compound, space group, case, measured, theory, remark, result
tetragonal HgCu2Nd2, No. 127, -, -, "r2SCAN, for the best-conducting or the mean polarisation", above a zero of ε1 at 2.44 eV that is too damped to count, lowest plasmon energy for the electric field along the most conductive direction or averaged over directions 12.30 eV
stannite CuZn2GaSe4, I-42m, -, -, HSE, -, calculated minimum direct band gap 1.85 eV
monoclinic WPb2O5, No. 12, -, -, r²SCAN, -, modulus of rigidity (G) 16 GPa; E-modulus 42 GPa
orthorhombic BiSc2Dy, No. 63, -, -, r²SCAN, -, K0 65 GPa
Li2VSiO5, P4/nmm, -, "bulk modulus 99 GPa (single crystal, 295 K, high-pressure single-crystal XRD to 8.5 GPa)", r2SCAN+U, -, K0 114 GPa
rhombohedral GaFe, No. 166, -, -, r²SCAN, -, largest local moment 2.68 Bohr magnetons; magnetization 1.03 T; absolute value of the spin polarization at EF 64 %; energy of the lowest non-ferromagnetic order relative to the ferromagnetic state 7 meV per magnetic atom
tetragonal Bi2SnGa2, No. 139, -, -, r2SCAN+rVV10, -, "ωp,a 7.92 eV; plasma energy along the b direction 7.92 eV; ωp,c 7.07 eV; largest principal plasma frequency 7.92 eV"
rhombohedral magnesium zirconate, No. 148, -, -, HSE, -, calculated minimum direct band gap 6.34 eV; calculated Eg^SOC 6.31 eV; density 4.70 g/cm³; energy above the convex hull of competing phases 65 meV per atom
hexagonal GaCoTi, No. 189, -, -, r²SCAN, the magnetic order is undecided, largest local moment 0.93 Bohr magnetons; magnetization 0.03 T; absolute value of the spin polarization at EF 12 %; energy of the lowest non-ferromagnetic order relative to the ferromagnetic state -15 meV per magnetic atom
(02-21) rhombohedral ZnHgTeS surface, No. 160, -, -, r2SCAN+rVV10, -, specific surface energy 0.5 J m-2
Zr4Os2N, Fd-3m, -, -, "r2SCAN, from the optical spectrum", -, intraband plasma frequency 1.64 eV
hexagonal Al2MnSi, No. 194, -, -, r²SCAN, -, volume 14 Å^3/atom
rhombohedral Cr2Ba3S6, No. 167, temperature: 300, -, HSE, -, "HSE06-BTE ratio of four-phonon to total scattering for heat-conducting modes at T = 300 K 5.3 %; phonon mean free path at 50% cumulative lattice thermal conductivity at 300 K (BTE, HSE06) 21.4 nm"
breyite (calcium metasilicate), -, -, volume 13.26 Å³/atom (diffraction), r²SCAN, -, volume 13 Å^3/atom
YPt2In, P63/mmc, -, -, "r2SCAN, from the optical spectrum", -, intraband plasma frequency 4.78 eV
Zr3NbC4, R-3m, -, -, r²SCAN, -, "plasma frequency anisotropy ωp,mid/ωp,max along the principal axes 1; solar absorptance αs (flat surface) 53 %; visible light transmittance of a film 10 nm thick 32 %; Q_LSP (−ε′/ε″) at 633 nm 0.00; power reflection coefficient at 633 nm 41 %; polarization-dependent reflectance difference (633 nm) 2 points"